Q: What does HSE give for beta-cristobalite-type germanium dioxide in I-42d?
A: The electron effective mass m* is 0.48 m₀.

Task: estimate the r²SCAN result for Ti2ZnCdMg4 in P4/mmm (SL with (m, n) = (1, 1)) (remark: not the ground state; doubtful: the cells may be in different spin or electronic states, so their differences needn't come from the stated change).
Answer: density of states within about 0.4 eV of the Fermi energy 0.649 states/eV per atom

Q: What does r²SCAN give for TaAl2 in Pnma?
A: The V/N is 16 Å^3/atom.

Task: estimate the HSE result for AuCuCoSn in Pmmm.
Answer: V/N 15 Å^3/atom

Q: What does PET-OMat-S (machine-learned potential) give for AuIn2Sn2Sb in P2/c (2 + 2 superlattice)?
A: The V/N is 29 Å^3/atom.

Q: What does MACE-MPA-0 (machine-learned potential) give for SrCaCo4Ga4 in F222 (1 + 1 superlattice)?
A: The maximum phonon frequency at Γ (simulation cell) is 261.9 1/cm.

Q: What does SCAN give for Ag2ScInS4 in I-4 (SL with (m, n) = (1, 1)) (remark: doubtful: it includes the strain energy of another functional's geometry)?
A: The ΔHf is -0.9 eV/atom.

Q: What does GGA-PBEsol give for A15 V3Al?
A: The V/N is 14 Å^3/atom.

Q: What does GGA-PBEsol give for ordered Cr3Sn0.5Ge0.5 in P-3m1 (SL with (m, n) = (2, 2))?
A: The V/N is 13 Å^3/atom.

Task: estimate the PET-OMat-S (machine-learned potential) result for HfMn2As2 in I4/mmm.
Answer: V/N 15 Å^3/atom

Measurements on Fe3Al (Fm-3m) find a formation enthalpy of -78 kJ/mol, or -0.202 eV/atom (assessed experimental data).
Task: estimate the WC result for D03 triiron aluminide.
Answer: ΔHf -0.2 eV/atom

In experiments on AuSn (P63/mmc), the volume is 22.35 Å³/atom (diffraction).
Task: estimate the GGA-PBEsol result for δ-AuSn in P63/mmc.
Answer: V/N 23 Å^3/atom